With r2SCAN, we obtain for AgNi2VS4 [P-42m] a density of electronic states g(E) within roughly 0.2 eV on either side of the Fermi level of 0.552 states/eV per atom, a spin polarization around the Fermi energy of -96.89 % and a maximum site-projected spin moment of 0.737 Bohr magnetons.

Calculations on V3MnO8 [Cm] with HSE06 yield a magnetic moment per atom of 0.50 μB/atom.

Calculations on Li2CaAsP [I4mm] with r2SCAN yield a crystal density of 2.944 g cm⁻³, a ⟨dNN⟩ of 2.582 Å, a lattice constant a of 4.121 Å, a unit-cell edge length c of 10.62 Å and a Ca-site bond length averaged over the 16 nearest neighbours of 3.254 Å.

Calculations on GeSeTe [I2_12_12_1] with HSE06 yield a volume per atom of 32.6 Å3/atom.

With optPBE-vdW, we obtain for AgCu2Sn4 [C2/m] a density of electronic states g(E) within roughly 0.2 eV on either side of the Fermi level of 0.365 states/eV per atom.

Calculations on Mn5CoZn4 [P4/mmm] with PBEsol+SOC yield a density of electronic states g(E) within roughly 0.2 eV on either side of the Fermi level of 0.605 states/eV per atom, a maximum site-projected spin moment of 3.189 Bohr magnetons and a magnitude of the largest atomic orbital magnetic moment of 0.062 Bohr magnetons.

With OFR2, we obtain for PbTe [Pm-3m] a density of electronic states g(E) within roughly 0.2 eV on either side of the Fermi level of 0.600 states/eV per atom and an average electron speed at the Fermi level of 5.951 10⁵ m/s.

Calculations on Ca2CoNi3 [C2/m] (uniaxial [010] strain of +3.6%) with HSE06 yield a magnetic moment per atom of 0.08 μB/atom.

Calculations on RbLiMgSe2 [I-4m2] with PBEsol+SOC yield a theoretical E_gap of 2.41 eV.

Calculations on Co4CdIn3 [P4/mmm] (constrained to the Co4ZnIn3 lattice) with PBEsol yield a C33 of 262.7 GPa, a C44 of 117.9 GPa, a Hill-averaged Poisson ratio of 0.321, a longitudinal sound velocity vl (polycrystalline) of 5.343 km/s, a polycrystalline shear wave velocity of 2.744 km/s and a Debye characteristic temperature from elastic data of 382.4 K.

Calculations on CuCNS [P6_3mc] with r2SCAN yield a hole conductivity effective mass (directional harmonic mean) of 0.789 m_0.

Calculations on Cd4Se2STe [P1] (P1 chemical order, 80% hetero-pairs) with PBEsol (remark: doubtful: it relaxed to a cell whose proportions differ from the given one's by over 8%) yield a volume per atom of 28.7 Å3/atom.

Calculations on In4SnS4 [Pa-3] with HSEsol yield a theoretical E_gap of 1.98 eV.

Calculations on Tl2GeSe3 [P-1] (+0.75% (001) biaxial strain) with r2SCAN yield a lattice constant a of 7.053 Å, a lattice parameter b of 7.122 Å, a unit-cell edge length c of 8.777 Å, a crystal density of 6.463 g cm⁻³, a ⟨dNN⟩ of 2.610 Å and a minimum distance from Ge to its nearest neighbors of 2.317 Å. Measurements on Tl2GeSe3 (P-1) find a = 6.925, b = 6.934, c = 8.771 Å (X-ray diffraction, on the paper's own axes). Measurements on unstrained Tl2GeSe3 (triclinic, P-1) find a density of 6.81 g/cm³ (X-ray density).

With PBEsol, we obtain for Pt4Cu5Al3 [P3m1] an E_f of -0.46 eV atom⁻¹.

With rVV10, we obtain for Hg2SnSiP4 [Aem2] an E_f of 0.04 eV atom⁻¹.